cubic ZrAs in Fm-3m, no. 225
functional: PBE
cell volume per atom: 20 A^3/atom
measured: ZrAs (P63/mmc): volume 20.16 Å³/atom (diffraction)